1. Re₂Nb₅ in R-3m, No. 166: PET-OMat-S (machine-learned potential) (remark: without LO-TO splitting) highest-frequency Γ mode without LO–TO splitting 248 1/cm
2. BeCaAsH in P3m1, No. 156: GGA-PBEsol (remark: without LO-TO splitting) highest-frequency Γ mode without LO–TO splitting 1425 1/cm
3. Cd₂Sr₃O₅ in Immm, No. 71: MACE-MPA-0 (machine-learned potential) (remark: without LO-TO splitting) highest-frequency Γ mode without LO–TO splitting 551 1/cm
4. La3Sb2Te in P63/mmc: PET-MAD-S 1.6 (machine-learned potential) (remark: without LO-TO splitting) highest-frequency Γ mode without LO–TO splitting 139 1/cm
5. Sn₂Co₃Pd₄ in C2/m, No. 12: PET-OMat-S (machine-learned potential) (remark: without LO-TO splitting) highest-frequency Γ mode without LO–TO splitting 208 1/cm
6. CoNbTaTi in F-43m, No. 216: MACE-MPA-0 (machine-learned potential) (remark: without LO-TO splitting) highest-frequency Γ mode without LO–TO splitting 203 1/cm
7. C₆H₇NO₃ in P2₁/m, No. 11, pressure: 3 GPa: rVV10 (remark: without LO-TO splitting) highest-frequency Γ mode without LO–TO splitting 3188 1/cm
8. TaYO₄ in Cmc2₁, No. 36: SevenNet-l3i5 (machine-learned potential) (remark: without LO-TO splitting) highest-frequency Γ mode without LO–TO splitting 884 1/cm; vs measured: TaYO4 (M fergusonite (monoclinic)): highest zone-centre phonon 825 cm⁻¹ (Raman-active modes only, Raman spectroscopy)
9. ZnFe2O4 in I41/amd: MACE-MPA-0 (machine-learned potential) (remark: doubtful; without LO-TO splitting) highest-frequency Γ mode without LO–TO splitting 577 1/cm; vs measured: ZnFe2O4 (spinel, Fd-3m): highest zone-centre phonon 647 cm⁻¹ (300 K, Raman spectroscopy)
10. InAlPSb in Pmmm: PET-OMAD-S (machine-learned potential) (remark: without LO-TO splitting) highest-frequency Γ mode without LO–TO splitting 189 1/cm
11. AlGaInSe₃ in Cm, No. 8: PET-OMat-S+D3(BJ) (machine-learned potential) (remark: without LO-TO splitting) highest-frequency Γ mode without LO–TO splitting 385 1/cm
12. PuCl₃, 2D sheet: GGA-PBEsol (remark: without LO-TO splitting) highest-frequency Γ mode without LO–TO splitting 245 1/cm